DFT results

crystal & space group & case & measured & theory & remark & mean atomic volume [Å3/atom] \\
\hline
Mg1 Mo1 N2 & R-3m & - & Mg1 Mo1 N2 (P63/mmc): volume 9.68 Å³/atom (298 K, diffraction) & DFT-HSE06 & - & 9.7 \\
Ga1 Li1 Pt1 Ti1 & P4$_{2}$/mmc & - & - & PET-OMAD-S (machine-learned potential) & - & 14.2 \\
Hg1 Mg2 S2 Te1 & P3m1 & under uniaxial strain of -0.5% in the [0001] direction & - & PET-OMAD-S (machine-learned potential) & - & 26.4 \\
Ga1 In1 N4 Sc2 & Ima2 & - & - & DFT-r2SCAN & - & 14.0 \\
TiAl2 & Cmmm & at 4.5 GPa & TiAl2 (Cmmm) at ambient pressure: volume 16.09 Å³/atom (diffraction) & EAM (force field) & - & 16.2 \\
FeCoSi & Pnma & at 5 GPa & - & DFT-PBEsol & - & 10.1 \\
C3H5F5NNb & Pna21 & - & - & r²SCAN+rVV10 & - & 12.5 \\
Al10 As2 Ga1 In1 N10 & P1 & under uniaxial strain of +2% in the [100] direction & - & DFT-r2SCAN & - & 12.6 \\
Al1 Ni5 & P4/mmm & - & - & DFT-HSE06 & doubtful: the cell isn't fully relaxed & 11.6 \\
P2 Si1 Zr6 & P-62m & - & - & r²SCAN+D3(BJ)+SOC & - & 18.8 \\
TaMoCo3Ni3 & Amm2 & - & - & EAM (force field) & - & 12.0 \\
Ti3Sn & Pm-3m & +2.4% biaxial strain in the (110) plane & - & DFT (LDA) & - & 17.4 \\
Au1 Si2 & Pbca & - & - & DFT-PBEsol & - & 17.1 \\
Ag1 La1 O4 Ti1 & P4/nmm & P = 3 GPa & Ag1 La1 O4 Ti1 (P4/nmm) at ambient pressure: volume 13.31 Å³/atom (diffraction) & DFT-HSE06 & - & 13.1 \\
Ag1 Au1 Br2 Cu1 I2 & Ama2 & - & - & DFT-PBEsol & - & 29.8 \\
Ti2TaNi & Ama2 & - & - & DFT-PBEsol & - & 14.9 \\
Fe3 Hf4 Rh1 & Pmmm & - & - & DFT-PBEsol & - & 15.3 \\
Bi1 Ni3 & I4/mmm & - & - & OFR2 & - & 13.4 \\
Ga6 Mg2 N1 & Fm-3m & - & - & PET-MAD-S 1.6 (machine-learned potential) & - & 17.5 \\
MoAl5 & R32 & - & MoAl5 (R-3c): volume 15.47 Å³/atom (diffraction) & DFT (LDA) & - & 14.9 \\
Cl1 Gd1 O1 & P4/nmm & under uniaxial strain of -1.5% in the [001] direction & - & GAM & - & 18.4 \\
Co3Sn2S2 & R-3m & -1.5% biaxial strain in the (10-10) plane & unstrained Co3Sn2S2 (R-3m): volume 15.54 Å³/atom (diffraction) & PET-OMat-S (machine-learned potential) & - & 15.5 \\
Co5 Ir1 Ni1 & Cmmm & +3% (100) biaxial strain & - & DFT-PBEsol & - & 11.2 \\
Ag1 In2 Zn1 & R-3m & +1.2% (0001) biaxial strain & - & DFT-PBEsol & - & 20.3 \\
C$_{14}$H$_{12}$N$_{2}$O$_{4}$ & P-1 & P = 3 GPa & C14H12N2O4 (P-1) at ambient pressure: volume 9.58 Å³/atom (150 K, diffraction) & rVV10 & - & 7.9 \\
C$_{4}$H$_{6}$I$_{2}$N$_{2}$Zn & Cmcm & - & volume 17.37 Å³/atom (220 K, diffraction) & rVV10 & - & 16.8 \\
C2 O4 Pb1 & C2/c & - & - & r²SCAN+rVV10 & - & 12.9 \\
MnAlSi & Pnma & - & - & MACE-MPA-0 (machine-learned potential) & - & 11.9 \\
mitrofanovite Pt$_{3}$Te$_{4}$ & - & P = 1 GPa & Pt3Te4 (R-3m) at ambient pressure: volume 23.21 Å³/atom (diffraction) & MACE-MPA-0 (machine-learned potential) & - & 24.5 \\
BaZrPd2Sb2 & P-3m1 & -3% biaxial strain in the (0001) plane & - & DFT-PBEsol & - & 23.3 \\
Ag1 Au1 Ca1 Ge1 S4 & C2 & - & - & DFT-r2SCAN & - & 23.1 \\
Bi1 N1 Ni1 O1 & P4/nmm & P = 12 GPa & - & DFT (LDA) & - & 11.9 \\